Simulation summary

Calculations on SnZn3Ir4 (I4/mmm, no. 139) with SevenNet-0 (machine-learned potential) yield a volume of 15 Å³/atom.
With DFT-LDA, we obtain for Mg3Y3CuSi2 (P-62m) a volume of 20 Å³/atom.
Calculations on In2Lu2La2O (I4/mmm, no. 139) with GGA-PBEsol yield a volume of 25 Å³/atom.
Calculations on Cu3Au-type Pt3Ti (under uniaxial strain of +0.5% in the [001] direction) with PET-OMAD-S (machine-learned potential) yield a volume of 15 Å³/atom. As measured, unstrained Pt3Ti (Pm-3m) has a volume of 14.80 Å³/atom (diffraction).
With PET-MAD-S 1.6+D3(BJ) (machine-learned potential), we obtain for AlSeCl (Pmmn, no. 59) (at a pressure of 2 GPa) a volume of 20 Å³/atom.
Calculations on lead zirconium oxide (PbZrO3) (R-3, no. 148) (under uniaxial strain of +0.5% in the [0001] direction) with SevenNet-0 (machine-learned potential) yield a volume of 18 Å³/atom. In the lab, unstrained PbZrO3 (Pbam) shows a volume of 14.27 Å³/atom (100 K, diffraction).
With PET-OMat-S (machine-learned potential), we obtain for Ta3TiC2Pb2 (P3m1, no. 156) a volume of 16 Å³/atom.
Calculations on La2MgSrO5 (Immm, no. 71) with r²SCAN yield a volume of 15 Å³/atom.
Calculations on C16Co3CrNO14 (P21/m, no. 11) (at a pressure of 4 GPa) with rVV10 yield a volume of 13 Å³/atom.
Calculations on Cu5Hg (P4/mmm, no. 123) with PET-MAD-S 1.6 (machine-learned potential) yield a volume of 13 Å³/atom.
Calculations on SnF3Br (Pmmn, no. 59) with rev-vdW-DF2 yield a volume of 20 Å³/atom.
Calculations on AuAgS2 (C2/m, no. 12) with rev-vdW-DF2 yield a volume of 20 Å³/atom.
With rVV10, we obtain for C14H12F4I2N2 (P21/c, no. 14) a volume of 12 Å³/atom. Measurements on it find a volume of 12.43 Å³/atom (123 K, diffraction).
Calculations on Li3AuCa (I4mm, no. 107) with GGA-PBEsol (remark: doubtful: two programs disagree under PBEsol) yield a volume of 22 Å³/atom.
With rVV10, we obtain for P4SO6 (P21/c, no. 14) (at a pressure of 3 GPa) a volume of 14 Å³/atom.
With PET-OMAD-S (machine-learned potential), we obtain for In5LiS4Se4 (P-42m, no. 111) (under uniaxial strain of +1% in the [110] direction) a volume of 26 Å³/atom.
With EAM (force field), we obtain for AlPt12Fe3 (P4/mmm, no. 123) (ε_biax = +2.25% in the (001) plane) a volume of 14 Å³/atom.
Calculations on Cd2Mg2S3Se (R3m, no. 160) with r²SCAN yield a volume of 25 Å³/atom.
Calculations on hexagonal cadmium(II) telluride with GGA-PBEsol yield a volume of 34 Å³/atom. Experiment gives CdTe (F-43m) a volume of 34.01 Å³/atom (diffraction).
Calculations on GaCsTe2 (Ama2, no. 40) with PET-MAD-S 1.6 (machine-learned potential) yield a volume of 47 Å³/atom. Measurements on GaCsTe2 (C2/c) find a volume of 38.40 Å³/atom (diffraction).
With rVV10, we obtain for ReTa2S4Se2 (P3m1, no. 156) a volume of 21 Å³/atom.
With r²SCAN, we obtain for WO2 (I41/amd) a volume of 11 Å³/atom. Experimentally, WO2 (P21/c) has a volume of 11.09 Å³/atom (diffraction).
With PET-MAD-S 1.6 (machine-learned potential), we obtain for Mo4W2Nb (C2/m, no. 12) (under uniaxial strain of +1.6% in the [001] direction) a volume of 16 Å³/atom.
With GGA-PBEsol, we obtain for NdCeMg4Si4 (I4/mmm, no. 139) a volume of 20 Å³/atom.
Calculations on C8H8OS2 (P-1, no. 2) with rVV10 yield a volume of 10 Å³/atom. Experimentally, it has a volume of 10.56 Å³/atom (123 K, diffraction).
With PET-MAD-S 1.6 (machine-learned potential), we obtain for Pt3Hf2 (Cmcm, no. 63) a volume of 18 Å³/atom.
Calculations on MgBeSi2As4 (I-4) with MN15 yield a volume of 21 Å³/atom.
Calculations on Al2Ru (I4/mmm, no. 139) (ε_biax = -1.5% in the (100) plane) with SG4 yield a volume of 13 Å³/atom.
With PET-OMat-S (machine-learned potential), we obtain for GaIn3P3As (Amm2, no. 38) a volume of 26 Å³/atom.
Calculations on ScB3N4 (P-43m, no. 215) with SCAN yield a volume of 8 Å³/atom.
With GGA-PBEsol, we obtain for Sn2Cu2AuNi3 (Amm2, no. 38) (under uniaxial strain of +3% in the [001] direction) a volume of 14 Å³/atom.
With GGA-PBEsol, we obtain for Cd7MgTe8 (I-42m, no. 121) a volume of 34 Å³/atom.